Calculated properties

Task: estimate the HSE06 result for cubic InZnAgLi in F-43m.
Answer: formation energy -0.18 eV/atom

Task: estimate the HSE06 result for monoclinic PtEu4 in P2/m.
Answer: formation energy -0.48 eV/atom

Task: estimate the r²SCAN result for monoclinic ZnCdTe2 in Cm.
Answer: formation energy -0.56 eV/atom

Q: What does HSE06 give for tetragonal Pd6YSb in P4/mmm?
A: The formation energy is -0.80 eV/atom.

Task: estimate the GGA-PBEsol result for hexagonal KBrCl2 in P63/mmc.
Answer: formation energy -1.13 eV/atom

Task: estimate the HSE06 result for Pd2In3 in P-3m1.
Answer: formation energy -0.66 eV/atom
In the lab, it shows a formation enthalpy of -285 kJ/mol, or -0.591 eV per atom (at 300 K, by direct drop calorimetry).

Task: estimate the HSE06 result for tetragonal PdSrSi3 in I4mm.
Answer: formation energy -0.55 eV/atom

Q: What does GGA-PBEsol give for Ag4HF3 in Pm-3m?
A: The formation energy is -0.50 eV/atom.

Q: What does GGA-PBEsol give for monoclinic Zr3HfLa4Ge4 in C2/m?
A: The formation energy is -0.67 eV/atom.

Q: What does LDA give for hexagonal InNi6Ta in P-6m2 (remark: doubtful: it includes the strain energy of another functional's geometry)?
A: The formation energy is -0.24 eV/atom.

Task: estimate the r²SCAN result for monoclinic AgCuLa2Zn2P4 in Cm.
Answer: formation energy -0.87 eV/atom

Task: estimate the r²SCAN result for Y6Al2O in Fm-3m.
Answer: formation energy -0.89 eV/atom

Q: What does rVV10 give for C3FN in P21/m?
A: The formation energy is 0.32 eV/atom.

Q: What does PET-OMat-S (machine-learned potential) give for tetragonal Au2V in I4/mmm (remark: not the ground state)?
A: The formation energy is -0.02 eV/atom.

Q: What does GGA-PBEsol give for SrCu in R-3m?
A: The formation energy is -0.06 eV/atom.

Q: What does r²SCAN give for tetragonal CuHfSiP in P4/nmm?
A: The formation energy is -0.71 eV/atom.